DFT results

Compound & Space group & Case & Method & Remark & Calculated E$_g$ (direct) [eV] & lab value \\
\hline
LiMgN & F-43m, No. 216 & - & PBEsol & - & 2.447 & LiMgN (alloy, Fm-3m): band gap 3.2 eV (photoacoustic spectroscopy) \\
Bi$_2$CaMg$_2$ & P-3m1, No. 164 & - & HSE06@PBE & - & 1.174 & - \\
rock-salt BaSe & Fm-3m, No. 225 & at p = 8 GPa & MS2 & - & 2.102 & BaSe (NaCl structure, Fm-3m) at ambient pressure: smallest direct gap 3.66 eV (2 K, at X) \\
rock-salt PbTe & - & - & PBE0 & - & 1.410 & smallest direct gap 0.32 eV (rocksalt, 300 K, direct) \\
rock-salt SrO & Fm-3m & +2.25% biaxial strain in the (001) plane & HSE06@PBE & - & 5.063 & SrO (Fm-3m): smallest direct gap 5.79 eV (at X, at an unstated temperature, by optical measurements, on a single crystal) \\
hexagonal SZn & - & (0001)-plane biaxial strain: -3% & HSE06@PBE & - & 3.444 & unstrained SZn (2H, P63mc): band gap 3.91 eV (2 K, gap at Gamma) \\
wurtzite ZnSe & P63mc & at 1 GPa & PBE & - & 1.269 & ZnSe (wurtzite, P63mc) at ambient pressure: band gap 2.83 eV \\
BP & F-43m & on the lattice of BAs & HSE06 & - & 4.151 & BP (F-43m): smallest direct gap 4.25 eV (film, photo- and electroreflectance) \\
Al$_2$GaN$_4$Sc & P4mm, No. 99 & - & GW (G0W0 from PBE) & - & 1.912 & - \\
CMgN$_2$ & R-3m, No. 166 & - & PBE0@PBE & - & 6.648 & - \\
ordered Si$_{0.5}$Ge$_{0.5}$ & Pmma, No. 51 & -1.5% equibiaxial strain in (001), other strain components zero & GW (G0W0 from PBE) & - & 1.078 & - \\
HgAl2S4 & Fd-3m & - & HSE06@PBE & - & 2.492 & - \\
CaMgO$_2$ & R-3m, No. 166 & - & PBE0@PBE & - & 6.872 & - \\
zinc-blende AlAs & F-43m & +2% biaxial strain in the (111) plane, other dimensions held & GW (G0W0 from PBEsol) & - & 2.438 & unstrained AlAs (F-43m): smallest direct gap 3.1 eV \\
zinc-blende HgSe & F-43m, No. 216 & at p = 8 GPa & PBE0 & doubtful: the k-mesh, or the interpolation on it, may be too coarse & 0.559 & HgSe (F-43m) at ambient pressure: band gap 0.0 eV (zero-gap material) \\
zinc-blende AsGa & - & at p = 4 GPa & GW (G0W0 from PBE) & - & 1.450 & AsGa (F-43m) at ambient pressure: band gap 1.4 eV (300 K) \\